Computed values

orthorhombic Co₄Ir₃ in #71, Ge at infinite dilution; r2SCAN; solution energy of Ge: -0.35 eV; solution energy of Ge at the solubility limit: 0.32 eV; Ge solute misfit volume ΔV: 0.3 Å3
CdBeTe2 in Pna21; HSE06; calculated minimum direct energy gap: 2.73 eV; calculated band gap including spin-orbit coupling: 2.41 eV
monoclinic Ag₂HgSiSe₂S₂ in #5; r2SCAN; ion-clamped dielectric constant (r²SCAN): 7.64
galena (lead sulphide); HSE06; calculated minimum direct energy gap: 0.83 eV; calculated band gap including spin-orbit coupling: 0.33 eV; vs experiment: smallest direct gap = 0.41 eV (rocksalt, 300 K, direct), band gap = 0.4 eV (298 K)
Hf6C in P-31m; LDA; shear modulus: 70 GPa; elastic modulus (E): 178 GPa
tetragonal CdIn₂S₄ (cadmium indium sulfide) in #82, neutral S-site vacancy (V_S), sulfur-rich environment; r²SCAN+rVV10; energy of formation: 2.3 eV
monoclinic MgTi₂O₂(PO₄)₂ in #14; HSE06; calculated minimum direct energy gap: 5.19 eV; vs experiment: band gap = 3.37 eV (powder, diffuse reflectance)
BaLu7W8O32 in P1; r²SCAN+U; calculated density: 9.49 g/cm³; decomposition energy (negative if stable): 49 meV per atom
Hf3Se5 in P31m; vdW-DF-cx (remark: the magnetic order is undecided); net spin moment: 0.1 Bohr magnetons per atom
monoclinic bismuth scandate, Ni interstitial (Niᵢ); the study of a defect (r²SCAN, against HSE06's band edges); defect formation enthalpy at mid-gap EF under the growth conditions most favourable to the defect: 1.24 eV; formation energy of the interstitial with the Fermi level at midgap, referenced to the pure element: 1.05 eV
Pd6Al in R-3m, (21-37) surface; r²SCAN+rVV10 (remark: perhaps lowered by a distortion); specific surface energy: 1.9 J m-2
tetragonal Ba₃GeO₅ in #140; HSE06; V/N: 17 Å³/atom
KHoTe4 in P4/nbm, (001) surface, atoms: as cut; r²SCAN+rVV10 (remark: 4f levels left out); semilocal IP: 0.90 eV; electron affinity (semilocal DFT): 0.60 eV
tetragonal Dy₃Ni₂B₂N₃ in #139; r2SCAN; V/N: 12 Å³/atom
hexagonal Mn₄AlGeC₂ in #187; r²SCAN+rVV10; V/N: 11 Å³/atom
Tl2TeS3 in Pnma; r2SCAN; calculated density: 6.09 g/cm³; decomposition energy (negative if stable): -35 meV per atom; cohesive energy: 2.82 eV/atom